Simulation summary

Task: estimate the r²SCAN+rVV10 result for 3R-MoTe$_2$ (under biaxial strain of +1.5% in the (0001) plane).
Answer: calculated minimum vertical band gap 1.026 eV
As measured, unstrained MoTe2 (P63/mmc) has a smallest direct gap of 1.06 eV (spectroscopic ellipsometry).

Q: What does HSE06+D3 give for H6O2ICl [R3m] (-1% biaxial strain in the (0001) plane)?
A: The calculated minimum vertical band gap is 5.629 eV, the E$_{strain}$ is 0.277 meV atom⁻¹ and the mean in-plane stress σ$_∥$ (positive = tensile) is -0.290 GPa.

Q: What does r²SCAN give for Mg$_2$ZnN$_2$ [I4/mmm] (biaxially strained by -3.6% in the (100) plane, cell otherwise fixed)?
A: The calculated minimum vertical band gap is 0.474 eV.

Task: estimate the r²SCAN result for Mg2Cd3S3Te2 [R3m].
Answer: calculated minimum vertical band gap 0.636 eV

Q: What does LDA (VWN) give for ordered KBr$_{0.5}$Cl$_{0.5}$ [Cmmm]?
A: The calculated minimum vertical band gap is 4.094 eV.

Task: estimate the HSE result for Ga$_3$NAs$_2$ [I$\bar{4}$m2] (under biaxial strain of +1% in the (001) plane).
Answer: calculated minimum vertical band gap 0.341 eV

Q: What does r²SCAN+rVV10 give for ScAl$_2$CNO [R$\bar{3}$m] (uniaxially strained by +1.5% along [11$\bar{2}$0])?
A: The calculated minimum vertical band gap is 0.952 eV.

Task: estimate the DD-RSH-CAM result for Mg2ZnO3 [Immm] (at 8 GPa).
Answer: calculated minimum vertical band gap 7.313 eV

Q: What does PBE0 give for CdS [P6$_3$mc] (at 1.5 GPa)?
A: The calculated minimum vertical band gap is 2.894 eV.
As measured, CdS (zincblende, F-43m) at ambient pressure has a band gap of 2.37 eV.

Q: What does rVV10+SOC give for ordered Si$_{0.5}$Ge$_{0.5}$ [P3m1]?
A: The calculated minimum vertical band gap is 0.490 eV.

Task: estimate the HSE03 result for GaBAs$_2$ [P3m1].
Answer: calculated minimum vertical band gap 0.734 eV

Task: estimate the HSE result for Te$_3$SeO$_8$ [C2] (at 4 GPa).
Answer: calculated minimum vertical band gap 4.345 eV